AgIO4 (I41/a): calculated and measured properties

Lattice constant a: calculated: DFT-PBEsol 5.285 Å | experiment: 5.38 Å (H0_4 type); 5.374 Å (tetragonal); 5.381 Å (tetragonal)
Volume: calculated: DFT-r2SCAN 14.21 Å³/atom; DFT (LDA) 12.55 Å³/atom; r2SCAN+D4 13.97 Å³/atom; r2SCAN+rVV10 13.81 Å³/atom; LAK 14.73 Å³/atom; DFT-PBEsol 13.55 Å³/atom; SevenNet-0 (machine-learned potential) 15.15 Å³/atom; PET-OMat-S (machine-learned potential) 14.97 Å³/atom | experiment: 14.51 Å³/atom (diffraction)